Simulation summary

| Crystal | Symmetry | System | Theory | Remark | Result | expt. |
|---|---|---|---|---|---|---|
| Mn$_{16}$SnGe | C2/m, monoclinic | uniaxial [010] strain of +3.6% | GGA-PBEsol | - | total energy per atom referenced to zero strain 10.36 meV/atom; uniaxial normal stress (compression negative) 8.033 GPa | - |
| YInRu2O7 | Imma | - | PET-OMat-S (machine-learned potential) | not the ground state | average volume per atom 12 Å³ per atom | - |
| C$_{12}$H$_{4}$Cl$_{4}$S$_{4}$ | P2$_{1}$/c, monoclinic | - | rVV10 | - | average volume per atom 15 Å³ per atom | volume = 14.94 Å³/atom (123 K, diffraction) |
| LaAs$_{2}$O$_{4}$I | P4/mmm, tetragonal | - | r²SCAN | - | heat of formation -1.7 eV atom⁻¹ | - |
| Zn$_{3}$BeN$_{2}$O | P4/mmm, tetragonal | - | PBEsol+U | - | calculated bandgap energy 0.0 eV | - |
| Pd$_{2}$B | Pnnm, orthorhombic | uniaxial [010] strain of -2.4% | r²SCAN | - | maximum first-shell bond length around boron 2.127 Å; mean strain normal to the load axis 1.138 % | - |
| C$_{34}$H$_{20}$F$_{4}$O$_{2}$ | P$\bar{1}$, triclinic | - | HSE06+D3(BJ) | doubtful | CBM effective mass 4.09 m_0 | - |
| NaPuCO5 | P6_3/mmc, hexagonal | - | GGA-PBEsol | - | CBM effective mass 4.72 m_0 | - |
| Fe$_{6}$In$_{2}$SnSb | P$\bar{6}$m2, hexagonal | - | SevenNet-0 (machine-learned potential) | - | Voigt–Reuss–Hill shear modulus 25.51 GPa; modulus of elasticity (Hill average) 70.54 GPa; c$_{11}$ 138.5 GPa; c$_{12}$ 109.2 GPa; c$_{13}$ 57.18 GPa; c$_{33}$ 176.6 GPa | - |
| ZrNb$_{2}$Mn | P4/mmm, tetragonal | - | SevenNet-l3i5 (machine-learned potential) | - | wavenumber of the lowest-lying optical phonon at the Brillouin zone centre (negative if imaginary) 91.91 cm-1 | - |
| Sr$_{2}$Pd$_{3}$ZnGe$_{4}$ | P$\bar{4}$m2, tetragonal | uniaxial [001] strain of +1% | GGA-PBEsol | - | N(E) within ~0.2 eV of E$_{F}$ 0.457 states/eV per atom; total energy per atom referenced to zero strain 0.457 meV/atom; uniaxial normal stress (compression negative) 0.636 GPa | - |
| C$_{2}$H$_{7}$ClN$_{4}$O$_{5}$ | P2$_{1}$/c, monoclinic | at 6 GPa | r2SCAN+D3(BJ) | - | maximum first-shell bond length around hydrogen 1.025 Å; relative change in volume ΔV/V$_{0}$ -15.54 % | - |
| W$_{2}$RuCo$_{3}$ | R$\bar{3}$m, rhombohedral | lattice parameters set to Nb$_{2}$RuCo$_{3}$ values | PBEsol+DMFT | - | largest paramagnetic-state d-shell local moment at long times 0.422 Bohr magnetons; largest instantaneous d-shell magnetic moment 1.540 Bohr magnetons; QP mass enhancement 1.454 | - |
| C6H6N4O2 | P-1 | +1% biaxial strain in the (100) plane | HISS | doubtful | direction-averaged hole mass m$_{h}$ (harmonic mean) 4.872 m_0 | - |
| monoclinic BiMnO$_{3}$ | C2/c, monoclinic | AFM, alternating (100) planes | AM05 | - | largest local spin magnetic moment μ$_{spin}$ 4.306 Bohr magnetons | BiMnO3 (monoclinic perovskite, C2): ordered moment = 3.2 μB (for Mn, 20 K, neutron powder diffraction) |
| Mn4Si7 | P-4c2 | -0.8% uniaxial strain along [001] | AM05 | doubtful | CBM effective mass 4.89 m_0 | - |
| Ag5PO4F2 | Amm2 | -3% uniaxial strain along [100] | SOGGA | - | calculated bandgap energy 0.0 eV | - |
| Hf3NbCN2 | Imm2 | -0.5% uniaxial strain along [001] | GGA-PBEsol | - | average volume per atom 13 Å³ per atom | - |
| Cd$_{3}$Hg$_{5}$O$_{8}$ | P1, triclinic | at 4 GPa | rev-vdW-DF2 | doubtful | direction-averaged hole mass m$_{h}$ (harmonic mean) 1.161 m_0 | - |
| V$_{3}$Pd$_{7}$ | C2/m, monoclinic | AFM, alternating (010) planes | TASK | - | net magnetization 0.0 Bohr magnetons per atom | - |
| VFe$_{4}$AlSi$_{2}$ | R3m, rhombohedral | uniaxial [0001] strain of -0.8% | GGA-PBEsol | - | average volume per atom 11 Å³ per atom | - |
| C$_{4}$H$_{7}$BrINO$_{2}$ | Cc, monoclinic | - | HSE06 | - | crystal density 1.946 g/cm^3; avg. NN distance r$_{NN}$ 1.314 Å; a 15.82 Å; unit-cell edge length b 6.027 Å; cell length c 12.98 Å; conventional unit cell angle β 121.9 ° | - |
| Sn$_{2}$ZrSSe$_{5}$ | P3m1, trigonal | - | r2SCAN+rVV10 | - | crystal density 5.435 g/cm^3; avg. NN distance r$_{NN}$ 2.676 Å; a 3.793 Å; cell length c 18.53 Å; mean distance d$_{avg}$ of the 6 nearest atoms from the Zr site 2.643 Å | - |
| Hf5S2Se6Te2 | P3m1 | +2.4% biaxial strain in the (0001) plane, other dimensions held | HSE06+D3(BJ) | - | calculated bandgap energy 0.3 eV | - |